DFT (PBEsol) gives NiCo₃Ir₄Zr₄Hf₄ (space group P4̄3m) (remark: not the ground state) a density of electronic states g(E) within roughly 0.4 eV on either side of the Fermi level of 0.916 states/eV per atom, a degree of spin polarisation around E_F of -8.91 %, a largest on-site spin moment of 0.915 μB and a HfZrIrCo–HfZrIrNi mixing energy (F4̄3m endmembers as reference) of 1.612 meV atom⁻¹.
r2SCAN+rVV10 gives Au substituting for W in WO3 (space group P-421m) (1 in 8) (remark: doubtful) a cell spin magnetic moment of 1 μB.
hybrid DFT (HSE06) predicts that a substitutional Zr impurity at the Al site in C54 Al₂Ru (1/16 substitution) has a calculated largest energy gap near the Fermi level of 0.517 eV and a calculated highest occupied to lowest unoccupied eigenvalue gap of 0.000 eV. In experiments on undoped Al2Ru (Fddd), the band gap is 0.3 eV (polycrystal, 95% dense, Arrhenius fit of resistivity above 500 K).
vdW-DF3-opt1 gives Nb11CuO12 (space group I4/mmm) a density of electronic states g(E) within roughly 0.4 eV on either side of the Fermi level of 0.426 states/eV per atom.
DFT (r2SCAN) predicts that a substitutional N impurity at the O site (site 4 of 4) in scandium tantalum oxide (ScTaO₄) (space group P2₁) (doped with 12.5% nitrogen) (remark: doubtful: the result may have an error that comes from the set-up or the analysis) has an average of the 4 shortest interatomic distances from the doping site of 2.210 Å.
DFT (r2SCAN) gives La2Sc2Bi2P (space group I4/mmm) a ΔE_f of -1.2 eV atom⁻¹.
r2SCAN+SOC predicts that the intermetallic Ag₆Al(0001) surface (space group R3̄) (t_film = 9.3 Å) has a density of electronic states g(E) within roughly 0.2 eV on either side of the Fermi level of 0.298 states/eV per atom.
DFT (PBEsol) predicts that the (001) surface of Ag2In (space group Cmcm) (12.0 Å film) has a work function φ of 4.4 eV.
DFT (PBEsol) gives the (0001) surface plane of palladium selenide (Pd₂Se₃) (space group R3̄c) (t_film = 8.2 Å) a work function φ of 5.2 eV.
SOGGA predicts that a substitutional Se impurity at the As site in Sc₄AsSb₃ (space group Cmmm) (1/4 substitution) (remark: doubtful: it includes the strain energy of another functional's geometry) has a substitutional energy of -0.8 eV.
PET-OMat-S (machine-learned potential) gives Ta14SiGe (space group Cmmm) a VRH shear modulus G of 46.63 GPa, a Hill-averaged Young's modulus of 128.7 GPa, an ω_max(Γ) of the simulation cell of 227.5 cm-1, a Ta₇Ge–Ta₇Si mixing energy (I4/mmm endmembers as reference) of 0.268 meV atom⁻¹, a VRH Poisson's ratio of 0.380 and a polycrystalline P-wave velocity of 3.966 km/s.
PET-MAD-S 1.6 (machine-learned potential) gives a neutral Ir self-interstitial in strontium scandium iridium germanide (Sr₂ScIr₄Ge₃) (space group P4̄m2) (supercell size: 30 atoms, reference: pure elements) a defect formation enthalpy ΔH_f of 1.7 eV.
DFT (PBEsol) predicts that Fe6Ge2P (space group P-62m) has an elastic stiffness constant C13 of 168.7 GPa, an elastic stiffness constant C33 of 232.8 GPa, an elastic stiffness constant C44 of 110.8 GPa, a largest on-site spin moment of 2.263 μB, a VRH Poisson's ratio of 0.325 and a polycrystalline P-wave velocity of 6.219 km/s.
hybrid DFT (HSE06) gives the intermetallic Rh₂Cu₅(001) surface (space group C2/c) (t_film = 10.0 Å) a density of electronic states g(E) within roughly 0.2 eV on either side of the Fermi level of 0.354 states/eV per atom.
optB88-vdW gives a substitutional Pd impurity at the Nb site in 2H-NbSe₂ (1/8 substitution) (remark: doubtful: the cells may differ in a second way, such as a distortion that only some of them made, so their differences needn't come from the stated change) a density of electronic states g(E) within roughly 0.4 eV on either side of the Fermi level of 0.507 states/eV per atom.
hybrid DFT (HSE06) gives the intermetallic RuPtNi₂(110) surface (space group P4/mmm) (t_film = 5.6 Å) (remark: doubtful: it includes the strain energy of another functional's geometry) a surface energy γ of 2.5 J/m².
HSE06+D3 predicts that a 2D slab of LaH₂I (space group P3̄m1) (2 ML) has a CBM depth below vacuum of 3.5 eV.
MS1 gives the Ba₂NH(112̄0) surface (space group P3̄m1) (t_film = 7.7 Å) an ionization potential of 1.5 eV.
MS-PBEl gives a neutral Hf vacancy (8-fold site) in Hf5Pt3 (space group P63/mcm) (32-atom cell) a density of electronic states g(E) within roughly 0.4 eV on either side of the Fermi level of 0.822 states/eV per atom.
DFT (r2SCAN) gives Al₃Ga₄N₃P₄ (space group Cm) a length of lattice vector a of 6.139 Å, a b-axis length of 3.545 Å and a unit-cell edge length c of 20.59 Å.
mBEEF gives barium calcium uranium oxide (Ba₂CaUO₆) (space group P2₁/c) (remark: doubtful: it includes the strain energy of another functional's geometry) a ΔE_f of -3.4 eV atom⁻¹. In the lab, Ba2CaUO6 (perovskite type) shows a formation enthalpy of -3295.8 kJ/mol (298.15 K, solution calorimetry).
HISS predicts that the LuTeH(112̄0) surface (space group P6̄m2) (t_film = 3.9 Å) has a calculated band gap of 1.9 eV.
rev-vdW-DF2 gives a 2D slab of niobium telluride (Nb₃Te₂) (space group I4/mmm) (2 ML) a calculated band gap of 0.0 eV.
hybrid DFT (HSE06) predicts that Sr₅BaN₃H₃ (space group P31m) has a bulk elastic modulus of 39 GPa.
hybrid DFT (HSE06) gives the intermetallic La₂Rh₂In(100) surface (space group P4/mbm) (t_film = 3.8 Å) (remark: doubtful: it includes the strain energy of another functional's geometry) a surface energy γ of 1.0 J/m².
DFT (r2SCAN) gives a substitutional Mg impurity at the Hf site (15-fold site) in hafnium germanide (Hf₅Ge₃) (space group P6₃/mcm) (1/20 substitution) a length of lattice vector a of 7.945 Å, a unit-cell edge length c of 5.562 Å, an average of the 15 shortest interatomic distances from the doping site of 3.235 Å and a volumetric strain based on volume per atom of 0.131 %.
WC gives the (100) surface of MnNi2Zn (space group I4/mmm) (5.6 Å film) (remark: doubtful: it includes the strain energy of another functional's geometry) a surface energy γ of 2.5 J/m².
DFT (r2SCAN) gives the (001) surface plane of zirconium germanide (ZrGe₃) (space group Cmcm) (t_film = 5.7 Å) a surface energy γ of 1.1 J/m².
hybrid DFT (HSE06) predicts that the intermetallic Zr₅GaSn₂(100) surface (space group I4/mcm) (t_film = 11.1 Å) has a calculated band gap of 0.0 eV.
DFT (PBEsol) gives the (110) surface of NaCaP (space group F-43m) (4.7 Å film) a calculated minimum direct band gap of 1.390 eV.
hybrid DFT (HSE06) gives a substitutional Zn impurity at the Ni site in intermetallic Nb₂PtNi (space group P4/mmm) (1/8 substitution) a density of electronic states g(E) within roughly 0.4 eV on either side of the Fermi level of 0.494 states/eV per atom.
DFT (r2SCAN) gives a substitutional Cd impurity at the Sn site in Hf₃C₂Sn MAX phase (1/6 substitution) a substitutional energy of 0.4 eV.